Simulation summary

Compound	Space group	Case	observed	Method	Remark	Result
C4H8N2O3	P21	-	-	r2SCAN+D3(BJ)	-	hole mass (harmonic mean over directions) 2.357 m_e
Ba$_{2}$WO$_{5}$	Pnma, no. 62	+1.5% biaxial strain in the (001) plane, other dimensions held	-	DFT (PBEsol)	-	energy relative to the unstrained cell 3.532 meV/atom; mean in-plane stress, positive in tension 2.769 GPa
ordered Cd$_{0.4}$Hg$_{0.4}$Zn$_{0.2}$Se	I$\bar{4}$m2, no. 119	-	-	r2SCAN meta-GGA	-	lattice constant a 4.275 Å; lattice constant c 30.52 Å; density 6.467 g/cm³; mean distance to the nearest neighbour 2.609 Å
In$_{3}$B$_{3}$N$_{4}$P$_{2}$	Amm2, no. 38	at 5 GPa	-	rev-vdW-DF2	-	volume 13.9 Å³/atom
C$_{3}$H$_{9}$In	P4$_{2}$/n, no. 86	at 1.5 GPa	-	HSE06+D3(BJ)	doubtful	hole mass (harmonic mean over directions) 4.532 m_e
AlTaO$_{4}$	P2$_{1}$/c, no. 14	-	AlTaO4 (C2/m): volume = 11.73 Å³/atom (diffraction)	r2SCAN meta-GGA	-	volume 10.1 Å³/atom
Ba2WTiO6	Fm-3m	-	-	DFT-LDA	-	density of states within about 0.2 eV of the Fermi level 0.277 states/eV per atom
TlBiCl$_{6}$	R$\bar{3}$m, no. 166	-	-	HSE06 hybrid DFT	-	volume 34.9 Å³/atom
alpha2-Ti$_{3}$Al	-	+2.4% biaxial strain in the (10-10) plane, other dimensions held	-	HSE06 hybrid DFT	-	energy relative to the unstrained cell 16.25 meV/atom; mean in-plane stress, positive in tension 6.332 GPa
γ-TiAl	P4/mmm, no. 123	-	-	r2SCAN meta-GGA	-	volume 16.1 Å³/atom
Pd$_{2}$Sn$_{3}$	P6$_{3}$/mmc, no. 194	-	-	SevenNet-l3i5 (machine-learned potential)	without LO-TO splitting	highest zone-center phonon frequency 147 cm-1
TlSe-type In$_{0.5}$Ga$_{0.5}$Se	-	+2.4% uniaxial strain along [110]	-	r2SCAN meta-GGA	-	volume 26.4 Å³/atom
rock-salt CdO	-	-	Debye temperature = 255 K (NaCl type, 298 K, diffraction, X-ray Debye-Waller factors)	DFT (PBEsol)	-	longitudinal speed of sound in a polycrystal 5.090 km/s; transverse speed of sound in a polycrystal 2.450 km/s; elastic Debye temperature 348.4 K
Mg$_{4}$CuPdGe$_{2}$	P$\bar{6}$m2, no. 187	+2% uniaxial strain along [1-100]	-	r2SCAN meta-GGA	-	volume 17.7 Å³/atom
Ru$_{6}$SiSb	P4/mmm, no. 123	-	-	r2SCAN meta-GGA	doubtful: it relaxed to a cell whose proportions differ from the given one's by over 8%	net magnetic moment 0.56 μB/atom
Sr4Au3Sb	I4/mmm	+2% biaxial strain in the (001) plane	-	r2SCAN+SOC	-	calculated band gap 0.00 eV
Ge$_{2}$O$_{3}$	Pnma, no. 62	-	-	vdW-DF2	-	calculated smallest direct gap 3.086 eV
C10H8Cl2F2N2Pt	P-1	at 0.5 GPa	-	DFT-LDA	-	mean electron effective mass 2.07 m_e
Zn$_{2}$Al$_{2}$N$_{2}$SO	Pm, no. 6	-	-	SevenNet-l3i5 (machine-learned potential)	-	shear modulus (Hill average) 43.58 GPa; Young's modulus (Hill average) 115.8 GPa; Poisson's ratio (Hill average) 0.329; longitudinal speed of sound in a polycrystal 6.471 km/s; transverse speed of sound in a polycrystal 3.269 km/s; elastic Debye temperature 460.8 K
NiNbGe2	P4/nmm	spins ferromagnetic	-	r2SCAN meta-GGA	doubtful: it includes the strain energy of another functional's geometry	formation energy -0.38 eV/atom
Mn$_{6}$CAs$_{2}$	P$\bar{3}$1m, no. 162	at 10 GPa	-	rev-vdW-DF2+SOC	doubtful	net magnetic moment 0.08 μB/atom
WHf$_{4}$C$_{5}$	R3m, no. 160	-	-	DFT (PBEsol)	-	density of states within about 0.2 eV of the Fermi level 0.490 states/eV per atom
Fe$_{2}$Zn$_{3}$Ge	P6$_{3}$/mmc, no. 194	-	-	DFT (PBEsol)	-	formation energy 0.23 eV/atom
SnTiTe$_{4}$	P2/m, no. 10	-	-	r2SCAN+rVV10	-	formation energy -0.46 eV/atom